ordered GaSe0.75S0.25 (P3m1, No. 156)
functional: PET-OMat-S+D3(BJ) (machine-learned potential)
atomic volume: 24 Å³ per atom

MgPbO2 (magnesium lead oxide) (P4/nmm, No. 129), uniaxial strain ε = -1.6% along [001]
functional: LDA
atomic volume: 17 Å³ per atom

In3AsSb2 (Imm2, No. 44)
functional: PBE+rVV10L
atomic volume: 33 Å³ per atom

CdS (cadmium sulfide) (P6_3mc, No. 186)
functional: PBEsol
atomic volume: 25 Å³ per atom
experiment: CdS (F-43m): volume 24.81 Å³/atom (diffraction)

NaCl-type MgSe
functional: PET-OMAD-S (machine-learned potential)
atomic volume: 20 Å³ per atom

ScLuO3 (P3m1), +1.6% biaxial strain in the (0001) plane
functional: PBEsol
atomic volume: 12 Å³ per atom

AlSb (F-43m), at 4.5 GPa
functional: LDA
atomic volume: 27 Å³ per atom
experiment: AlSb (F-43m) at ambient pressure: volume 28.86 Å³/atom (diffraction)

SmPtSi3 (samarium platinum silicide) (I4mm, No. 107), -1% (001) biaxial strain
functional: SevenNet-l3i5 (machine-learned potential)
atomic volume: 18 Å³ per atom

2H-WSe2, +1.5% (0001) biaxial strain
functional: PBE+D3(BJ)
atomic volume: 20 Å³ per atom
experiment: unstrained WSe2 (P63/mmc): volume 20.26 Å³/atom (diffraction)

In2AlP2As (Imm2, No. 44)
functional: PBEsol
atomic volume: 24 Å³ per atom

ZrSiC2 (P6_3mc, No. 186), -2% (0001) biaxial strain
functional: PET-OMAD-S (machine-learned potential)
atomic volume: 13 Å³ per atom

Ba5Ti4VO15 (Cmmm)
functional: PBE+U
atomic volume: 13 Å³ per atom

ordered BaHf0.25Zr0.75O3 (Im-3m, No. 229)
functional: PBE
atomic volume: 15 Å³ per atom

cubic Rb2SiF6, uniaxial strain ε = +1% along [001]
functional: PBEsol
atomic volume: 17 Å³ per atom

ScCoTeSe (P3m1, No. 156)
functional: PBEsol
atomic volume: 19 Å³ per atom

zincblende Si0.5Ge0.5
functional: PBEsol
atomic volume: 21 Å³ per atom

ordered Hf0.5Ti0.5O2 (P2_1, No. 4), -2.25% (001) biaxial strain
functional: PET-OMat-S+D3(BJ) (machine-learned potential)
atomic volume: 10 Å³ per atom

ZrW2MoN4 (P3m1), +2% uniaxial strain along [11-20]
functional: PET-OMAD-S (machine-learned potential)
atomic volume: 10 Å³ per atom

1T-PtSe2
functional: r2SCAN+rVV10
remark: doubtful: it relaxed to a cell whose proportions differ from the given one's by over 8%
atomic volume: 21 Å³ per atom
experiment: volume 20.18 Å³/atom (diffraction)

Ni9Pt2Mn (P4/mmm)
functional: MACE-MPA-0 (machine-learned potential)
atomic volume: 12 Å³ per atom

SnSi11 (P-4m2)
functional: PBEsol
atomic volume: 21 Å³ per atom

CdHgBr2I2 (Pmm2)
functional: PET-OMAD-S+D3(BJ) (machine-learned potential)
atomic volume: 33 Å³ per atom

Cr3P (chromium phosphide) (I-4, No. 82)
functional: PBE
remark: doubtful
atomic volume: 12 Å³ per atom

In4Ga2P5As (Pm, No. 6), -2% (100) biaxial strain
functional: PBE
atomic volume: 24 Å³ per atom